DFT results

At the r²SCAN level, higher manganese silicide Mn4Si7 shows a ρ of 5.39 g/cm^3, a formation energy ΔEcp relative to the most competing phases of 18 meV atom⁻¹ and an E_coh of 4.39 eV/atom. In the lab, it shows a density of 5.186 g/cm³ (tetragonal Mn4Si7 type).
According to r2SCAN+D4 with the gap of HSE06, with independent particles, La2HPO2 (Cmcm) has a thin-film extinction coefficient (k) at λ = 193 nm of 1.18 and a Re(ñ) of the film at 193 nm of 2.61.
At the r2SCAN+U level, CuNiO2 (C2/m) shows an enthalpy of formation of -1.01 eV/atom.
According to r2SCAN+U, rhodium orthovanadate (RhVO4) (Pnc2) has an enthalpy of formation of -1.77 eV/atom.
According to r2SCAN+rVV10, Ag2SeS (P-4m2) has an enthalpy of formation of 0.13 eV/atom.
According to r²SCAN, calcium tungsten rhenium oxide (Ca2WRe2O12) (C2/c) (temperature: 300) has a lattice thermal conductivity along the most conductive direction at room temperature (r2SCAN) of 1.46 W/(m K), a direction-averaged phonon thermal conductivity of the isotopically pure crystal at room temperature from the Boltzmann transport equation with r2SCAN of 1.32 W/(m K), a relative weight of four-phonon processes in the scattering of heat-conducting phonons at room temperature (r2SCAN Boltzmann transport) of 9.2 %, a phonon MFP at 50% of cumulative κL at room temperature from the Boltzmann transport equation with r2SCAN of 13.5 nm, a phononic thermal conductivity κph parallel to the crystallographic a axis at room temperature from the BTE at the r2SCAN level of 1.19 W/(m K) and a κ_lat,b (300 K, BTE, r2SCAN) of 1.46 W/(m K).
According to r²SCAN, potassium sodium aluminum fluoride (KNa11Al4F24) (R3) has a bulk modulus B0 of 55 GPa.
At the r2SCAN+U level, calcium gallium fluoride (CaGaF5) (C2/c) (nonmagnetic calculation) shows a rigidity modulus of 35.4 GPa and a Young's modulus E of 93 GPa.
According to linear response in r2SCAN, ZrTi2Nb4In intermetallic (P4/mmm) has an EPC constant λ calculated with r2SCAN of 0.93.
According to r2SCAN, from the optical spectrum, Mo4C15O4N3Cl8 (Amm2) (wavelength: 633, thickness: 10) has a free-carrier plasma energy of 3.60 eV.
At the r2SCAN+rVV10 level, the (10-1) facet of palladium platinum phosphide (PdPtP4) (P2_1/c) shows a γ_surf of 1.93 J m⁻².
According to r²SCAN, mercury tantalum oxide (Hg3Ta4O12) (R3) has an enthalpy of formation of -2.34 eV/atom.
According to r2SCAN+DMFT at 600 K with no U on the anions and a fixed double counting, Fe3AlTe2 (P63/mmc) (double counting: fixed, bands: r2scan, kelvin: 600, wavelength: 5000) has a paramagnetic gap from the DMFT optics calculation of 0.0 eV, a DMFT reflectance at 5000 nm of 74 %, a DMFT absorption coefficient at 5000 nm of 18.2 per μm, a DMFT optical spectral weight below 0.5 eV relative to band theory of 71 %, a share of incident solar energy absorbed by a flat surface in DMFT of 55 % and a T_vis of a 10 nm metal film from DMFT of 40 %.
According to a photodiode's simulation (drift-diffusion, with HSE06's gap and AMSET on r2SCAN's bands), tritin tetraoxide (Sn3O4) (P2_1/c) has a photodetector bandwidth of 2.84 GHz, a η × f_3dB of 2.84 GHz, a J_sat of 151.9 A/cm² and a QE (λ = 355 nm) of 100 %.
At the r2SCAN+DMFT at 600 K, paramagnetic, with an assumed rate for phonons level, La2Rh2O7 (Fd-3m) (double counting: following, bands: r2scan, kelvin: 600) shows a ρ(T = 600 K) calculated within DMFT of 473 μΩ·cm.
According to rev-vdW-DF2, SrCaSbI (R3m) has a ρ of 4.28 g/cm^3 and a formation energy ΔEcp relative to the most competing phases of 23 meV atom⁻¹.
At the r2SCAN, for the best-conducting or the mean polarisation level, barium aluminum oxide (Ba3AlO4) (I4/mcm) shows a ħω at interband Im ε = 1 (best-conducting or mean polarization) of 1.32 eV and an energy of the lowest-lying plasmon mode for the most conducting or the mean polarization of 0.81 eV.
According to r²SCAN, wolframite-type ferrous tungstate has a V/N of 11.0 Å³ per atom. As measured, FeWO4 (P2/c) has a volume of 11.31 Å³/atom (diffraction).
According to PBEsol+DMFT at 600 K, paramagnetic, with an assumed rate for phonons, CuNi6O12 (C2/m) (double counting: following, bands: pbesol, kelvin: 600) has an electrical resistivity ρ of the paramagnetic phase at 600 K from DMFT of 306 μΩ·cm and a S(600 K) from paramagnetic DMFT of -60 uV/K.
According to PBEsol, Pt3InGa2 (P6/mmm) has a ρ of 12.83 g/cm^3, a formation energy ΔEcp relative to the most competing phases of 48 meV atom⁻¹ and a N(EF) of 0.29 per eV per atom.
At the HSE06 level, divanadium pentoxide (V2O5) (C2/m) shows a calculated direct band gap of 3.97 eV. In the lab, V2O5 (Pmmn) shows a smallest direct gap of 2.3 eV (powder, diffuse reflectance).
At the r²SCAN level, G-phase Ti6Ni16Si7 shows a magnetic moment of 0.00 Bohr magnetons per atom.
According to Meep, on r2SCAN+rVV10, gallium bismuth antimonide (Ga8Bi3Sb5) (P1) has a wire-grid polarizer transmittance at 365 nm of 58 %.
According to Boltzmann equation in r2SCAN, magnesium niobium tungsten oxide (Mg4Nb2WO12) (R-3) (temperature: 300) has a lattice thermal conductivity (κxx + κyy + κzz)/3 at room temperature in r2SCAN of 5.6 W/(m K), a 300 K lattice thermal conductivity (LTC) in the lowest-κ direction from r2SCAN Boltzmann transport calculations of 5.58 W/(m K), a max-to-min anisotropy ratio of the phonon thermal conductivity at room temperature from r²SCAN BTE calculations of 1.02, a mean phonon Γ/ω at room temperature (r2SCAN BTE) of 2.01 % and a relative coherence contribution to the lattice thermal conductivity at room temperature (BTE, r2SCAN) of 11.03 %.